Relaxed structures from a DFT study of Na on Ti's site in BaTiO3 (P4mm)

They can include metastable forms and reference structures, such as a clean host or a free molecule. Learned potentials proposed many of the starting structures, and made any amorphous part.

A periodic cell (Ba12NaO36Ti11, charge -1), relaxed in r2SCAN with forces of up to 0.14 eV/Å left:
60
Lattice="-3.972 -7.944 -4.1134 3.972 -7.944 4.1134 -7.944 3.972 4.1134" pbc="T T T"
O -4.392 -5.942 -2.661
Na -2.066 -5.954 -2.087
O -2.039 -8.148 -1.998
O -7.958 -5.941 -2.008
O -1.962 -12.01 -1.949
O -5.987 -7.924 -1.904
Ti -6.156 -5.942 -1.766
Ba -0.077 -7.915 -0.063
Ba -0.081 -3.995 -0.051
Ba -3.976 -11.907 0.003
O -5.919 -9.952 -0.012
Ba -3.955 -8 0.024
Ba -3.932 -3.919 0.029
O -1.963 -9.978 0.132
O -5.882 -5.937 0.068
Ba -8.037 -3.898 0.08
O -5.914 -1.959 0.071
O -1.976 -1.942 0.109
O -2.046 -5.97 0.229
O -1.552 -13.885 0.438
Ti -5.98 -1.968 1.944
O -3.942 -9.915 2.048
Ti -2.014 -9.941 2.006
Ti 1.919 -9.916 2.012
O -5.939 -7.904 2.039
Ti -9.98 -5.976 1.957
Ti -2.001 -5.974 2.033
O 1.936 -11.71 2.098
Ti -5.979 -9.941 2.073
O 0.002 -9.855 2.091
O -1.992 -7.951 2.144
O -7.893 -5.963 2.056
Ti -5.949 -5.931 2.117
O -5.913 -3.986 2.066
O -1.979 -3.995 2.128
O 0.01 -2.065 2.083
O -7.775 -1.983 2.086
O -3.921 -2.005 2.1
Ti -2.004 -1.98 2.082
O -5.903 0.012 2.101
O -2.023 -11.895 2.234
O 2.014 -7.865 2.157
O -3.979 -5.97 2.161
O 0.045 -5.973 2.174
O -5.96 -9.922 3.882
Ba -7.888 -7.857 4.044
Ba -4.023 -7.984 4.131
Ba 0.021 -7.952 4.123
Ba -3.944 -3.965 4.093
Ba -3.984 -0.038 4.15
Ba -7.901 3.88 4.066
O -1.982 -5.989 4.231
O -5.97 -5.881 4.154
O -5.966 -1.994 4.154
O -5.956 1.908 4.188
Ti -5.948 -1.995 5.956
Ti -2.065 -5.979 6.082
O -3.974 -1.994 6.117
O -3.953 -5.952 6.186
O -1.965 -4.009 6.174

A periodic cell (Ba12NaO36Ti11, charge +1), relaxed in r2SCAN with forces of up to 0.11 eV/Å left:
60
Lattice="-3.972 -7.944 -4.1134 3.972 -7.944 4.1134 -7.944 3.972 4.1134" pbc="T T T"
O -4.364 -5.972 -2.668
O -2.028 -8.134 -2.073
Na -2.065 -5.917 -2.115
O -7.942 -5.952 -1.984
O -5.976 -7.969 -1.9
Ti -6.141 -5.95 -1.745
Ba -0.116 -7.899 -0.05
Ba -0.086 -4.008 -0.06
Ba -0.094 -11.745 0.014
O -5.896 -9.964 0.024
Ba -3.922 -8.002 -0.007
Ba -3.935 -3.931 -0.001
O -2.008 -9.935 0.147
O -5.901 -6.05 0.124
Ba -7.997 -3.902 0.08
O -5.897 -1.957 0.072
O -1.983 -1.942 0.098
O -2.063 -5.971 0.215
O -1.54 -13.918 0.459
Ti -5.998 -10.144 1.837
Ti -9.993 -5.975 1.928
Ti -5.975 -1.919 1.943
Ti -2.06 -9.913 2.034
Ti 1.89 -9.911 1.998
Ti -1.993 -5.96 2.011
O -7.773 -1.986 2.034
Ti -2.013 -1.976 1.991
O 1.947 -11.691 2.097
O -3.95 -9.992 2.055
O -0.002 -9.848 2.087
O -7.865 -6.015 2.053
O -4.026 -6.023 2.147
O 0.031 -5.981 2.128
O 2.022 -4.09 2.142
O -5.923 -3.986 2.06
O -1.992 -3.999 2.127
O 0.012 -2.081 2.071
O -3.914 -2.023 2.104
O -5.885 0.008 2.109
O -5.913 -11.953 2.191
O -2.008 -7.947 2.156
O 2.001 -7.868 2.15
Ti -5.961 -5.784 2.169
O -2.003 -11.935 2.269
O -5.945 -8.253 2.509
O -5.988 -9.287 3.626
Ba 0.029 -7.928 4.105
O -5.983 -5.857 4.135
Ba -3.961 -4.007 4.062
Ba 0.058 -4.018 4.071
O -5.97 -2.012 4.115
Ba -3.998 -0.044 4.146
Ba -7.95 3.851 4.06
Ba -3.899 -7.887 4.177
O -5.95 1.89 4.174
O -1.946 -5.936 4.268
Ti -5.947 -2.016 5.917
Ti -2.047 -6.009 6.119
O -3.951 -2.086 6.054
O -3.924 -5.94 6.187

A periodic cell (Ba12NaO36Ti11, charge -1), relaxed in r2SCAN with forces of up to 0.28 eV/Å left:
60
Lattice="-3.972 -7.944 -4.1134 3.972 -7.944 4.1134 -7.944 3.972 4.1134" pbc="T T T"
O -4.414 -5.965 -2.691
Na -2.067 -5.963 -2.074
O -1.961 -12.004 -1.957
O -2.057 -8.153 -1.999
O -7.96 -5.953 -2.011
O -5.976 -7.981 -1.942
Ti -6.153 -5.854 -1.773
Ba -0.067 -7.921 -0.053
Ba -3.96 -11.916 0
Ba -7.951 -7.958 0.032
Ba -3.948 -7.961 0.024
O -5.879 -5.963 0.034
Ba -0.079 -4.021 -0.048
O -1.978 -1.954 -0.026
O -1.981 -9.974 0.138
Ba -8.035 -3.892 0.1
Ba -3.931 -3.937 0.053
O -5.912 -1.962 0.065
O -2.033 -5.983 0.227
O -1.573 -13.909 0.412
Ti -5.981 -1.955 1.947
O 1.93 -11.725 2.046
O -3.951 -9.919 2.044
Ti -2.015 -9.88 2.015
O -5.941 -7.94 2.026
Ti -9.966 -5.979 1.951
O -7.915 -5.973 2.041
Ti -2.002 -5.933 2.034
O -5.911 -3.992 2.046
Ti -5.983 -9.914 2.118
O -0.008 -9.863 2.085
O -1.993 -7.967 2.142
O 2.02 -7.868 2.109
O -3.971 -5.985 2.146
O -1.978 -4.022 2.119
O -0.011 -2.083 2.054
O -7.775 -1.992 2.091
O -3.915 -2.031 2.073
O -5.896 0.005 2.096
O -2.03 -11.912 2.232
Ti 1.915 -9.932 2.168
O 0.059 -5.98 2.173
Ti -5.952 -5.92 2.176
Ti -1.993 -1.928 2.177
O -5.964 -9.934 3.904
Ba 0.028 -7.932 4.135
Ba -7.909 -7.843 4.073
O -5.97 -5.899 4.063
Ba -3.956 -3.98 4.111
O -1.944 -2.026 4.067
Ba -7.899 3.884 4.064
Ba -4.021 -7.975 4.16
O -1.979 -5.991 4.222
O -5.952 -1.986 4.152
O -5.967 1.906 4.183
Ti -5.944 -1.997 5.96
Ti -2.059 -5.966 6.077
O -3.961 -1.993 6.109
O -3.951 -5.963 6.178
O -1.962 -4.016 6.166

A periodic cell (Ba26NaO78Ti25, charge -1), relaxed in r2SCAN with forces of up to 0.14 eV/Å left:
130
Lattice="11.9159 3.972 0 0 11.9159 -4.1134 3.972 0 12.3402" pbc="T T T"
Ti 1.963 9.946 -2.139
Ti 5.942 9.954 -2.129
Ti 9.908 9.955 -2.137
Ti 9.91 13.92 -2.108
O 2.005 7.875 -1.995
O 5.981 7.9 -1.989
O 4.005 9.893 -1.996
O 7.962 9.891 -1.98
O 11.924 9.926 -2.016
O 1.937 11.731 -1.987
O 5.999 11.879 -1.999
O 9.927 11.876 -1.975
O 11.903 13.841 -1.976
O 8.014 13.887 -1.963
O 1.982 1.98 -0.235
Ba 11.977 8.033 -0.068
Ba 3.916 3.93 0.016
Ba 7.943 3.96 0.011
Ba 3.961 7.953 -0.02
Ba 7.947 7.953 0.009
Ba 7.929 11.92 0.007
Ba 11.905 11.917 -0.005
Ba 3.943 11.953 -0.043
O 6.007 2.005 0.104
O 1.989 6.003 0.11
O 5.939 5.952 0.109
O 1.988 9.909 0.134
O 5.965 9.914 0.111
O 9.925 9.911 0.158
O 9.945 13.895 0.155
O 10.331 5.973 0.442
O 11.463 5.978 1.446
Na 1.915 1.99 2.017
Ti 5.938 1.998 2.004
Ti 1.936 5.952 1.976
Ti 5.863 5.955 1.979
Ti 1.986 9.906 1.981
Ti 5.95 9.925 1.968
Ti 9.913 9.904 2.005
Ti 9.918 13.867 1.999
O 4.147 1.987 2.113
O 5.995 4.012 2.12
O 1.925 4.169 2.144
O 3.982 5.99 2.118
O 7.914 5.979 2.107
O 5.961 7.946 2.112
O 3.977 9.946 2.116
O 7.927 9.95 2.128
O 11.879 9.994 2.138
O 5.943 11.906 2.092
O 9.915 11.938 2.146
O 11.919 13.933 2.127
O 9.886 3.976 2.24
O 1.986 8.017 2.162
O 9.871 7.978 2.24
Ti 9.713 5.936 2.362
Ba 3.929 3.929 4.082
Ba 3.963 7.954 4.115
Ba 3.992 11.91 4.091
Ba 7.923 11.931 4.11
Ba 11.905 11.935 4.125
O 5.975 1.985 4.241
Ba 7.879 3.911 4.192
Ba 11.934 3.921 4.152
O 5.948 5.963 4.221
O 9.978 5.968 4.203
Ba 7.893 7.994 4.176
Ba 11.922 7.996 4.157
O 5.955 9.911 4.221
O 9.957 13.91 4.249
O 1.868 1.997 4.317
O 9.926 9.953 4.271
O 13.896 9.973 4.265
O 13.907 13.926 4.262
Ti 13.885 5.936 6.104
Ti 5.936 5.956 6.081
Ti 5.942 9.937 6.089
Ti 13.896 9.921 6.103
Ti 9.912 9.96 6.114
Ti 9.904 13.917 6.114
Ti 13.881 13.898 6.098
O 3.94 1.999 6.205
Ti 5.934 1.967 6.183
O 7.964 2 6.231
O 5.941 3.999 6.213
O 9.928 4.006 6.244
O 3.972 5.974 6.238
O 7.959 5.962 6.218
O 5.962 7.935 6.218
O 9.926 7.941 6.246
O 3.987 9.919 6.224
O 7.952 9.934 6.244
O 11.916 9.939 6.246
O 5.964 11.88 6.155
O 11.95 13.918 6.245
O 13.889 3.994 6.255
Ti 9.935 5.95 6.267
O 11.869 5.975 6.277
O 13.889 7.982 6.254
O 9.934 11.922 6.265
O 13.908 11.942 6.265
O 5.95 1.981 8.174
Ba 3.99 3.981 8.2
Ba 7.917 3.953 8.226
Ba 11.905 3.95 8.242
Ba 3.968 7.949 8.217
Ba 7.93 7.957 8.218
Ba 11.907 7.97 8.24
Ba 4.036 11.841 8.173
Ba 11.913 11.934 8.228
Ba 7.901 11.957 8.25
O 5.968 5.972 8.321
O 9.941 5.953 8.325
O 13.864 5.966 8.303
O 5.964 9.887 8.316
O 9.934 9.925 8.358
O 13.897 9.926 8.364
O 13.913 13.93 8.383
Ti 13.923 5.966 10.095
O 3.948 1.984 10.246
Ti 5.942 5.991 10.174
Ti 5.935 2.007 10.305
O 7.983 1.988 10.281
O 5.967 3.976 10.265
O 7.979 5.933 10.34
Ti 9.906 5.966 10.256
O 9.948 3.975 10.363
O 13.923 4.004 10.386
O 11.967 5.946 10.432
O 13.916 7.904 10.384

A periodic cell (Ba26NaO78Ti25, charge -1), relaxed in r2SCAN with forces of up to 0.15 eV/Å left:
130
Lattice="11.9159 3.972 0 0 11.9159 -4.1134 3.972 0 12.3402" pbc="T T T"
Ti 1.963 9.95 -2.143
Ti 5.942 9.96 -2.133
Ti 9.91 9.973 -2.136
Ti 9.911 13.966 -2.11
O 2.001 7.887 -1.993
O 5.975 7.912 -1.99
O 3.999 9.9 -1.998
O 7.954 9.895 -1.98
O 11.921 9.928 -2.011
O 1.934 11.736 -1.989
O 5.993 11.887 -2.002
O 9.921 11.869 -1.972
O 11.897 13.843 -1.981
O 8 13.887 -1.966
O 1.982 1.988 -0.235
Ba 11.97 8.034 -0.057
Ba 3.914 3.936 0.018
Ba 7.947 3.974 0.016
Ba 3.958 7.962 -0.02
Ba 7.942 7.967 0.005
Ba 7.927 11.937 0.001
Ba 11.905 11.929 -0.01
Ba 3.941 11.963 -0.048
O 6.004 2.012 0.098
O 1.986 6.01 0.111
O 5.935 5.963 0.109
O 1.985 9.915 0.136
O 5.962 9.924 0.113
O 9.921 9.916 0.161
O 9.943 13.897 0.158
O 10.337 5.959 0.449
O 11.468 5.963 1.456
Na 1.917 1.996 2.015
Ti 5.942 2.006 1.993
Ti 1.935 5.96 1.974
Ti 5.859 5.965 1.976
Ti 1.982 9.917 1.98
Ti 5.942 9.938 1.968
Ti 9.907 9.964 2.006
Ti 9.918 13.907 1.996
O 4.149 1.994 2.115
O 5.991 4.021 2.119
O 1.923 4.176 2.148
O 3.976 5.998 2.12
O 7.91 5.98 2.109
O 5.962 7.95 2.114
O 3.976 9.949 2.116
O 7.931 9.948 2.131
O 11.871 9.993 2.141
O 5.946 11.907 2.097
O 9.911 11.924 2.148
O 11.914 13.93 2.128
O 9.885 3.957 2.235
O 1.98 8.017 2.164
O 9.866 7.956 2.251
Ti 9.712 6.024 2.362
Ba 3.929 3.934 4.079
Ba 11.93 3.936 4.14
Ba 3.962 7.963 4.115
Ba 3.989 11.916 4.091
Ba 7.917 11.942 4.112
Ba 11.908 11.947 4.128
Ba 7.881 3.925 4.182
O 5.945 5.967 4.229
O 9.974 5.964 4.208
Ba 7.88 8.013 4.185
Ba 11.925 8.01 4.162
O 5.952 9.918 4.226
O 9.956 13.913 4.248
O 1.868 2.001 4.318
O 5.974 1.991 4.251
O 9.925 9.956 4.274
O 13.895 9.978 4.273
O 13.905 13.93 4.268
Ti 13.884 5.948 6.105
Ti 5.933 5.965 6.085
Ti 5.941 9.947 6.092
Ti 13.895 9.935 6.106
Ti 9.91 9.977 6.119
Ti 9.906 13.927 6.113
Ti 13.881 13.911 6.105
O 3.942 1.999 6.209
Ti 5.933 1.982 6.176
O 7.965 2 6.235
O 5.942 3.999 6.219
O 9.926 3.993 6.246
O 3.969 5.975 6.242
O 7.961 5.963 6.221
O 5.96 7.936 6.223
O 9.924 7.937 6.247
O 3.982 9.921 6.227
O 7.953 9.937 6.247
O 11.912 9.94 6.248
O 5.963 11.882 6.16
O 11.943 13.923 6.245
O 13.888 3.99 6.255
Ti 9.934 5.973 6.261
O 11.867 5.972 6.278
O 13.887 7.977 6.255
O 9.932 11.925 6.265
O 13.904 11.941 6.268
O 5.95 1.985 8.19
Ba 3.986 3.988 8.204
Ba 7.916 3.96 8.228
Ba 11.907 3.957 8.24
Ba 3.963 7.956 8.224
Ba 7.928 7.961 8.223
Ba 11.907 7.977 8.243
Ba 4.036 11.846 8.169
Ba 11.917 11.943 8.234
O 5.966 5.978 8.326
O 9.941 5.958 8.329
O 13.863 5.971 8.305
O 5.964 9.893 8.313
Ba 7.9 11.968 8.251
O 9.93 9.931 8.354
O 13.894 9.928 8.363
O 13.908 13.934 8.373
Ti 13.923 5.976 10.097
O 3.947 1.986 10.246
Ti 5.942 5.994 10.177
Ti 5.934 2.016 10.302
O 7.983 1.994 10.283
O 5.964 3.989 10.27
O 7.974 5.942 10.341
Ti 9.907 5.971 10.254
O 9.945 3.984 10.363
O 13.918 4.009 10.386
O 11.961 5.951 10.43
O 13.913 7.901 10.392

A periodic cell (Ba26NaO78Ti25, charge +1), relaxed in r2SCAN with forces of up to 0.10 eV/Å left:
130
Lattice="11.9159 3.972 0 0 11.9159 -4.1134 3.972 0 12.3402" pbc="T T T"
Ti 1.963 10.017 -2.162
Ti 5.94 9.962 -2.146
Ti 9.905 9.974 -2.145
O 1.937 11.804 -2.103
Ti 9.908 13.95 -2.117
O 0.024 5.945 -1.981
O 2.002 7.915 -2.007
O 5.966 7.926 -2.003
O 3.993 9.924 -2.006
O 7.962 9.902 -2
O 6 11.896 -2.014
O 9.937 11.883 -1.988
O 8.005 13.891 -1.977
O 11.914 13.866 -1.994
O 1.963 2.679 -0.507
Ba 3.933 11.97 -0.08
Ba 7.964 3.972 -0.004
Ba 3.982 7.991 -0.005
Ba 7.946 7.971 -0.006
Ba 11.825 8.135 0.016
Ba 7.935 11.93 -0.017
Ba 11.88 11.96 0.005
O 6.021 2.008 0.075
Ba 4.076 4.024 0.054
O 1.991 6.034 0.081
O 5.98 5.995 0.118
O 1.987 9.948 0.089
O 5.973 9.935 0.106
O 9.933 13.906 0.145
O 9.88 9.961 0.162
O 10.345 5.954 0.413
O 11.499 5.954 1.393
Ti 1.975 9.93 1.943
Ti 5.95 2 1.953
Na 1.922 2.063 1.983
Ti 1.94 5.982 1.963
Ti 5.888 5.984 1.975
Ti 5.943 9.941 1.951
Ti 9.889 9.978 2.013
Ti 9.911 13.921 1.991
O 4.153 2.002 2.055
O 6.012 4.025 2.112
O 1.927 4.209 2.141
O 3.996 6.016 2.104
O 7.933 5.992 2.107
O 1.985 8.038 2.129
O 5.975 7.968 2.124
O 3.986 9.953 2.089
O 7.929 9.956 2.141
O 11.874 10.021 2.117
O 5.951 11.928 2.103
O 9.902 11.944 2.148
O 11.914 13.941 2.096
O 9.895 3.973 2.215
O 9.892 7.966 2.218
Ti 9.736 6 2.335
Ba 3.921 3.947 4.045
Ba 3.945 11.863 4.037
Ba 11.928 3.954 4.123
Ba 3.956 7.964 4.097
Ba 11.932 8.023 4.143
Ba 7.956 11.907 4.08
Ba 11.912 11.952 4.105
O 5.965 1.993 4.226
Ba 7.907 3.933 4.155
O 5.953 5.965 4.226
O 9.982 5.973 4.194
Ba 7.901 8.002 4.17
O 9.954 13.918 4.232
O 13.904 13.924 4.244
O 1.887 2.006 4.301
O 5.956 9.938 4.264
O 9.923 9.956 4.258
O 13.909 9.991 4.253
Ti 5.934 1.969 6.075
Ti 5.94 5.91 6.056
Ti 13.892 5.96 6.088
Ti 5.941 9.842 6.117
Ti 13.902 9.944 6.088
Ti 9.92 9.977 6.108
Ti 9.897 13.919 6.092
Ti 13.869 13.899 6.083
O 3.964 1.999 6.206
O 7.94 2.008 6.228
O 5.948 3.988 6.213
O 9.918 4.001 6.239
O 13.896 3.994 6.233
O 3.988 5.972 6.241
O 7.949 5.965 6.23
Ti 9.943 5.987 6.232
O 9.923 7.938 6.241
O 13.907 7.98 6.243
O 3.988 9.917 6.217
O 7.951 9.94 6.246
O 11.92 9.935 6.231
O 9.947 11.914 6.248
O 11.943 13.911 6.224
O 11.874 5.978 6.258
O 5.966 7.93 6.251
O 5.973 11.902 6.273
O 13.909 11.938 6.255
O 5.961 2.004 8.241
Ba 3.965 3.999 8.196
Ba 7.952 3.976 8.228
Ba 11.909 3.959 8.222
Ba 3.961 7.937 8.226
Ba 7.939 7.949 8.23
Ba 11.914 7.983 8.227
Ba 3.971 11.795 8.153
Ba 7.956 11.944 8.23
Ba 11.928 11.94 8.216
O 9.94 5.968 8.329
O 13.867 5.968 8.29
O 5.965 9.884 8.303
O 9.924 9.944 8.343
O 13.91 9.93 8.357
O 13.913 13.93 8.365
O 5.976 5.843 8.465
Ti 5.916 1.791 10.055
Ti 13.933 5.963 10.078
O 3.966 1.908 10.194
Ti 9.938 5.979 10.233
O 7.977 1.933 10.262
O 9.945 3.984 10.347
Ti 5.956 6.122 10.304
O 13.903 4.002 10.363
O 7.965 5.927 10.379
O 11.954 5.958 10.407
O 13.926 7.896 10.367
O 5.97 3.7 10.709

A periodic cell (Ba12NaO36Ti11, charge +1), relaxed in HSE06 with forces of up to 0.12 eV/Å left:
60
Lattice="-3.972 -7.944 -4.1134 3.972 -7.944 4.1134 -7.944 3.972 4.1134" pbc="T T T"
O -4.37 -6.004 -2.647
O -2.006 -8.163 -2.065
Na -2.061 -5.909 -2.109
O -7.918 -5.956 -1.973
O -5.967 -8.03 -1.893
Ti -6.135 -5.843 -1.731
Ba -0.136 -7.899 -0.064
Ba -0.105 -3.987 -0.081
Ba -0.093 -11.773 0.006
O -5.883 -9.98 0.047
Ba -3.93 -8.004 -0.02
Ba -3.922 -3.883 0.004
O -5.882 -6.055 0.12
Ba -8.017 -3.874 0.081
O -5.882 -1.947 0.086
O -1.985 -1.942 0.131
O -1.992 -9.953 0.165
O -2.078 -5.976 0.221
O -1.511 -13.94 0.511
Ti -6.06 -10.154 1.84
Ti -10.019 -5.98 1.914
Ti -5.989 -1.89 1.927
Ti -2.09 -9.854 2.017
Ti 1.864 -9.902 1.951
Ti -2.02 -5.92 1.985
O -5.923 -3.986 2.045
O -7.757 -1.984 2.032
Ti -2.042 -1.904 1.993
O 1.969 -11.658 2.104
O -3.911 -10.002 2.059
O 0.024 -9.844 2.085
O -2.01 -7.974 2.144
O -7.822 -6.036 2.056
O 0.031 -5.99 2.112
Ti -5.968 -5.75 2.14
O -2.002 -4.058 2.134
O 0.035 -2.107 2.074
O -3.908 -2.04 2.119
O -5.88 0.01 2.103
O -5.904 -11.953 2.2
O 2.008 -7.858 2.157
O -4.031 -6.031 2.158
O 2.038 -4.118 2.151
O -1.992 -11.956 2.303
O -5.934 -8.319 2.569
O -5.97 -9.328 3.644
Ba -3.973 -4.005 4.045
Ba 0.037 -4.002 4.045
Ba -7.974 3.846 4.044
Ba 0.022 -7.914 4.079
O -5.984 -5.839 4.131
O -5.981 -2.013 4.121
Ba -4.007 -0.027 4.127
Ba -3.914 -7.875 4.166
O -5.95 1.881 4.194
O -1.938 -5.949 4.283
Ti -5.992 -2.018 5.892
O -3.944 -2.101 6.029
Ti -2.049 -5.997 6.098
O -3.889 -5.931 6.187

A periodic cell (Ba12NaO36Ti11, charge -1), relaxed in HSE06 with forces of up to 0.14 eV/Å left:
60
Lattice="-3.972 -7.944 -4.1134 3.972 -7.944 4.1134 -7.944 3.972 4.1134" pbc="T T T"
O -4.398 -5.943 -2.67
Na -2.062 -5.954 -2.093
O -2.023 -8.172 -1.983
O -7.945 -5.938 -2
O -1.956 -12.018 -1.946
O -5.988 -7.927 -1.885
Ti -6.158 -5.94 -1.769
Ba -0.083 -7.924 -0.072
Ba -0.088 -3.978 -0.056
O -5.912 -9.957 0.004
Ba -3.969 -8.023 0.031
Ba -3.938 -3.896 0.042
O -9.934 -6.034 0.096
O -5.875 -5.935 0.065
Ba -8.044 -3.891 0.068
O -5.905 -1.952 0.096
O -1.951 -9.99 0.164
O -2.046 -5.967 0.24
O -1.974 -1.935 0.152
O -1.526 -13.885 0.466
Ti -9.993 -5.974 1.932
Ti -5.991 -1.96 1.932
Ti -2.026 -9.947 1.991
O -5.934 -7.896 2.037
Ti -2.012 -5.977 2.006
O 1.946 -11.686 2.115
Ti -5.993 -9.95 2.071
O -3.928 -9.917 2.051
O 0.01 -9.851 2.101
O -1.992 -7.95 2.148
O -7.872 -5.972 2.061
Ti -5.957 -5.929 2.088
O -5.909 -3.995 2.065
O -1.982 -3.998 2.133
O 0.017 -2.066 2.094
O -7.759 -1.985 2.089
O -3.912 -2.005 2.118
Ti -2.015 -1.976 2.071
O -5.9 0.018 2.104
O 2.018 -7.858 2.164
O -3.974 -5.972 2.168
O 0.046 -5.971 2.172
O -2.022 -11.892 2.257
O -5.948 -9.921 3.862
Ba -7.896 -7.876 4.025
Ba -4.028 -7.982 4.099
Ba 0.018 -7.954 4.106
Ba -3.945 -3.962 4.078
Ba -0.017 -3.954 4.1
Ba -3.983 -0.042 4.144
O -1.981 -5.991 4.247
O -5.977 -5.883 4.161
O -5.974 -1.994 4.172
Ti -5.961 -1.997 5.944
Ti -2.078 -5.98 6.058
Ti -6.04 -5.949 6.081
O -3.969 -1.992 6.105
O -3.944 -5.945 6.19
O -1.961 -4.015 6.176
Ba -3.945 -4.053 8.166

A periodic cell (Ba12NaO36Ti11, charge +1), relaxed in DD-RSH-CAM with forces of up to 0.11 eV/Å left:
60
Lattice="-3.972 -7.944 -4.1134 3.972 -7.944 4.1134 -7.944 3.972 4.1134" pbc="T T T"
O -4.38 -6.004 -2.618
O -2 -8.182 -2.06
Na -2.041 -5.904 -2.088
O -7.919 -5.954 -1.964
O -5.971 -8.033 -1.876
Ti -6.143 -5.845 -1.724
Ba -0.143 -7.904 -0.07
Ba -0.115 -3.975 -0.083
Ba -0.09 -11.786 0.003
O -5.883 -9.984 0.048
Ba -3.926 -8.006 -0.022
Ba -3.908 -3.871 0.004
O -5.886 -6.042 0.124
Ba -8.023 -3.869 0.079
O -5.879 -1.94 0.087
O -1.989 -9.963 0.183
O -2.074 -5.978 0.233
O -1.982 -1.931 0.158
O -1.508 -13.939 0.542
Ti -6.063 -10.164 1.833
Ti -10.023 -5.988 1.903
Ti -5.98 -1.884 1.925
Ti -2.089 -9.86 2.02
Ti -2.021 -5.925 1.988
O -5.923 -3.978 2.039
O -7.739 -1.977 2.028
Ti -2.045 -1.906 2.003
O 1.971 -11.636 2.095
O -3.91 -10.002 2.059
O 0.028 -9.839 2.081
O -2.015 -7.973 2.141
O 2.004 -7.857 2.146
O -7.808 -6.036 2.057
O 0.033 -5.992 2.102
Ti -5.962 -5.732 2.121
O -2.001 -4.063 2.139
O 2.038 -4.124 2.143
O 0.038 -2.104 2.081
O -3.909 -2.032 2.119
O -5.883 0.013 2.101
O -5.912 -11.956 2.189
O -4.037 -6.032 2.16
O -1.998 -11.954 2.314
O -5.942 -8.352 2.574
O -5.973 -9.36 3.632
Ba -3.967 -4.007 4.034
Ba 0.035 -4.004 4.041
Ba 0.02 -7.913 4.075
O -5.987 -5.835 4.125
O -5.981 -2.009 4.114
Ba -4.008 -0.023 4.124
Ba -7.981 3.851 4.051
Ba -3.92 -7.874 4.161
O -5.957 1.882 4.195
O -1.938 -5.954 4.286
Ti -5.993 -2.018 5.877
Ti -6.079 -5.916 6.032
O -3.95 -2.109 6.015
Ti -2.048 -5.998 6.095
O -3.886 -5.926 6.182

A periodic cell (Ba12NaO36Ti11, net moment 1 μB), relaxed in DD-RSH-CAM with forces of up to 0.13 eV/Å left:
60
Lattice="-3.972 -7.944 -4.1134 3.972 -7.944 4.1134 -7.944 3.972 4.1134" pbc="T T T"
Ti -6.142 -5.958 -2.178
O -5.906 -7.891 -2.008
O -3.985 -5.959 -2.025
O -7.941 -5.93 -1.994
Na -1.747 -5.97 -1.789
O -5.892 -9.914 0.042
Ba -3.903 -7.969 -0.026
Ba -7.918 -3.995 0
Ba -3.911 -3.958 -0.035
O -5.858 -5.991 0.107
O -5.837 -2.007 0.071
O -1.981 -1.971 0.13
O -2.007 -13.884 0.156
O -2.027 -9.944 0.221
O -1.974 -5.979 0.307
O 0.655 -13.881 0.987
Ti -5.967 -9.933 1.797
Ti -9.993 -5.95 1.835
Ti -5.929 -5.944 1.928
Ti -5.898 -2 1.894
Ti -1.983 -2.006 1.933
Ti -2.002 -9.926 2.019
O -7.841 -6 2.013
Ti -2.001 -5.971 2.044
O -7.641 -1.995 2.036
O 0.026 -2.033 2.046
O -7.842 -9.92 2.108
O 0.008 -9.885 2.061
O -9.9 -7.982 2.085
O 2.017 -7.885 2.09
O 0.053 -5.957 2.118
O -9.876 -4.212 2.09
O -5.846 -4.009 2.051
O -1.968 -3.948 2.127
O -3.864 -1.971 2.111
O -5.875 0.045 2.053
O -1.949 -11.955 2.155
O -5.919 -11.834 2.165
O -3.974 -9.938 2.209
O -5.898 -8.019 2.162
O -1.984 -7.966 2.181
O -3.937 -5.988 2.167
Ba -8.046 -7.777 3.941
Ba 0.017 -7.947 4.037
Ba -7.947 -3.975 4.037
Ba 0.02 -3.969 4.041
Ba -7.951 -0.031 4.041
Ba -3.97 -7.922 4.108
Ba -3.983 -3.977 4.061
Ba -3.969 -0.007 4.065
O -5.967 1.94 4.127
O -5.974 -5.906 4.158
O -1.947 -5.925 4.245
O -5.915 -1.986 4.239
Ti -6.034 -5.979 5.985
Ti -5.989 -1.988 6.036
Ti -2.042 -5.992 6.062
O -5.912 -7.719 6.199
O -3.902 -5.919 6.151
Ba -4.067 -4.1 8.057

A periodic cell (Ba12NaO36Ti11, charge -1), relaxed in DD-RSH-CAM with forces of up to 0.11 eV/Å left:
60
Lattice="-3.972 -7.944 -4.1134 3.972 -7.944 4.1134 -7.944 3.972 4.1134" pbc="T T T"
O -4.414 -5.942 -2.645
Na -2.038 -5.951 -2.102
O -1.956 -12.024 -1.954
O -2.016 -8.191 -1.988
O -7.946 -5.938 -1.992
O -5.997 -7.925 -1.871
Ti -6.166 -5.936 -1.755
Ba -0.092 -7.924 -0.087
Ba -0.101 -3.977 -0.068
O -5.907 -9.958 0.008
Ba -3.965 -8.024 0.031
Ba -3.927 -3.894 0.036
O -9.941 -6.036 0.102
O -5.879 -5.938 0.069
Ba -8.049 -3.885 0.07
O -5.893 -1.954 0.099
O -1.957 -9.995 0.185
O -1.976 -1.93 0.185
O -2.041 -5.97 0.254
O -1.528 -13.884 0.499
Ti -10.003 -5.983 1.928
Ti -5.982 -1.956 1.932
Ti -2.027 -9.95 1.999
O -5.933 -7.897 2.035
Ti -2.019 -5.976 2.014
O 1.954 -11.663 2.107
Ti -6 -9.952 2.064
O -3.926 -9.914 2.055
O 0.019 -9.847 2.099
O -1.991 -7.952 2.146
O -7.866 -5.977 2.06
Ti -5.962 -5.929 2.075
O -5.903 -4.001 2.061
O -1.984 -3.999 2.137
O 0.02 -2.071 2.102
O -7.737 -1.986 2.079
O -3.911 -2.009 2.119
Ti -2.018 -1.969 2.082
O -5.902 0.019 2.099
O 2.017 -7.853 2.153
O -3.973 -5.973 2.166
O 0.051 -5.974 2.161
O -2.028 -11.893 2.266
O -5.956 -9.922 3.838
Ba -7.899 -7.881 4.023
Ba -4.024 -7.983 4.098
Ba 0.013 -7.954 4.1
Ba -3.941 -3.965 4.073
Ba -0.025 -3.955 4.097
Ba -3.984 -0.047 4.144
O -5.98 -5.885 4.159
O -5.97 -1.994 4.162
O -1.975 -5.988 4.253
Ti -5.97 -1.998 5.926
Ti -2.075 -5.978 6.056
Ti -6.04 -5.938 6.059
O -3.972 -1.993 6.098
O -3.935 -5.938 6.185
O -1.967 -4.011 6.172
Ba -3.95 -4.05 8.169
